First-principles data

EuSe [Fm-3m] by DFT-PBEsol (remark: doubtful) => electronic DOS in a window of about ±0.4 eV centered on the Fermi energy 0.906 states/eV per atom, spin polarisation of the electronic states near the Fermi level 81.23 %
Cs2SeBr6 [Fm-3m, #225], Ba_Cs center, sublattice concentration 1/8 by DFT-PBE (remark: doubtful: it includes the strain energy of another functional's geometry) => substitutional energy -1.43 eV
TaPbS2(11-20) slab [P6_3/mmc, #194], 4.9-Å-thick slab by r2SCAN+rVV10 (remark: doubtful) => electronic DOS in a window of about ±0.2 eV centered on the Fermi energy 0.315 states/eV per atom
Ga10SbP7As2 [Pm, #6] by DFT-PBEsol => theoretical VBM–CBM gap 0.53 eV
GaAlO3 [Pmn2_1, #31] by DFT-r2SCAN => theoretical VBM–CBM gap 3.21 eV; vs measured: GaAlO3 (alloy, R-3c): band gap = 6.45 eV (film, XPS energy-loss onset)
PdNiSi2 [P21/m] by DFT-PBE => electronic DOS in a window of about ±0.4 eV centered on the Fermi energy 0.322 states/eV per atom
FePtSi2 [P21] by DFT-PBEsol => heat of formation -0.54 eV per atom
GaAl3AsSb3(11-20) slab [R3m, #160], 8.6-Å-thick slab by DFT-PBE => avg. NN distance r_NN 2.600 Å, slab thickness between the outermost nuclei 7.267 Å, minimum distance between any two atoms 2.450 Å
ZnTe(110) slab, 15.0-Å-thick slab by PW91 => theoretical VBM–CBM gap 1.66 eV; vs measured: bulk ZnTe (zincblende, F-43m): band gap = 2.28 eV (300 K)
rhombohedral BiAlO3 [R3c, #161], neutral v_O center, 40-atom supercell by mBJ (remark: doubtful) => theoretical largest gap near E_F 1.649 eV
pyrite-type PtSb2, Pb_Sb center, doped with 6.25% lead by r2SCAN+rVV10 => electronic DOS in a window of about ±0.4 eV centered on the Fermi energy 0.233 states/eV per atom
Pb, slab cut parallel to the (001) plane, ≈7 Å thick, Pb → Bi substitution at the outermost Pb sites by DFT-r2SCAN => work function Φ 4.58 eV
LaIrP(110) slab [I4_1md, #109], 7.3-Å-thick slab by DFT-PBE (remark: doubtful: it includes the strain energy of another functional's geometry) => surface formation energy 1.04 J m⁻²
K3B2TaNb2O12 [Amm2] by DFT-PBE (remark: doubtful: it includes the strain energy of another functional's geometry) => ΔE_mix vs. P-62m K3B2Ta3O12 and P-62m K3B2Nb3O12 -0.206 meV/atom
InGaAlAsSb2 [C222, #21] by DFT (LDA) => electronic DOS in a window of about ±0.4 eV centered on the Fermi energy 0.387 states/eV per atom
Li, (0001) film, about 10 Å thick, with Ag for the outermost Li by DFT (LDA) => work function Φ 4.35 eV